We ran LAK on CaCuP in P63/mmc (remark: doubtful: the gap is so narrow that the bands may be crossed or inverted) and found that its calculated Eg (direct) is 1.048 eV.
We ran DFT (PBEsol) on barium zirconium titanium oxide (Ba3ZrTi2O9) in Pmm2 ([001] axis strained by +2%, remaining dimensions unchanged) and found that its E_strained − E_unstrained is 2.604 meV per atom and its axial stress under uniaxial loading (tensile positive) is 3.346 GPa.
When W2SiC in P4/mmm is calculated with PET-OMAD-S (machine-learned potential) (remark: without LO-TO splitting), the highest-frequency Γ mode without LO–TO splitting is 494 cm⁻¹.
When vanadium nickel silicide (VNiSi) in F-43m is calculated with DFT (PBEsol), the density of states N(E) averaged over approximately EF ± 0.2 eV is 1.320 states/eV per atom, the average electron speed at the Fermi level is 1.517 10⁵ m/s, the degree of spin polarisation around EF is 73.70 % and the largest atomic spin magnetic moment is 0.641 Bohr magnetons.
We ran DFT (PBE) on TaRu2Al in P4/mmm (-1.5% uniaxial strain along [100]) and found that its cell volume per atom is 14.7 Å³ per atom.
We ran DFT (PBEsol) on HfSi5C6 in P3m1 and found that its cell volume per atom is 11.2 Å³ per atom.
We ran DFT (PBE) on Cs2Sr2Cl3Br3 in P-4m2 (remark: doubtful) and found that its hole effective mass mh* harmonically averaged over directions is 2.362 m₀.
We ran DFT (PBE) on silver gadolinium germanide (AgGd2Ge2) in P4/mbm and found that its magnetization M is 2.87 Bohr magnetons per atom.
When NaNbSeS in P-6m2 (-1.5% [0001] uniaxial strain) is calculated with DFT (LDA), the unit-cell parameter a is 3.419 Å, the unit-cell parameter c is 14.14 Å, the ρ is 5.264 g/cm3, the mean NN distance is 2.578 Å, the shortest Na–neighbor distance in the first coordination shell is 2.740 Å and the d_max from Na to its first coordination shell is 2.828 Å.
We ran DFT (PBEsol) on Ga8As7P in P3m1 (-2.4% biaxial strain in the (0001) plane) and found that its strain along the (0001) plane normal is 0.970 %.
We ran PET-OMat-S (machine-learned potential) on Y2ScAsN4 in Pmm2 and found that its formation energy is -1.04 eV/atom.
When GeSiO4 in Cmmm (-0.8% isotropic strain within the (001) plane) is calculated with DFT (PBE), the unit-cell parameter a is 6.077 Å, the cell length b is 6.152 Å, the unit-cell parameter c is 2.814 Å, the ρ is 5.200 g/cm3, the mean NN distance is 1.817 Å and the shortest Ge–neighbor distance in the first coordination shell is 1.873 Å.
We ran PET-OMAD-S (machine-learned potential) on tungsten molybdenum nitride (WMoN2) in Pmm2 (+1.5% [100] uniaxial strain) and found that its E_strained − E_unstrained is 2.311 meV per atom and its axial stress under uniaxial loading (tensile positive) is 5.063 GPa.
When SrPbO3 in Pm-3m is calculated with DFT (PBE), the compression modulus is 102 GPa.
We ran DFT (PBEsol) on β-MgSO4 and found that its formation energy is -2.08 eV/atom. In the lab, it shows a formation enthalpy of -2.22 eV/atom (powder, 298.15 K, HCl solution calorimetry by Ko and Daut).
We ran r2SCAN+rVV10+SOC on RbAsF6 in R-3 and found that its cell volume per atom is 14.3 Å³ per atom.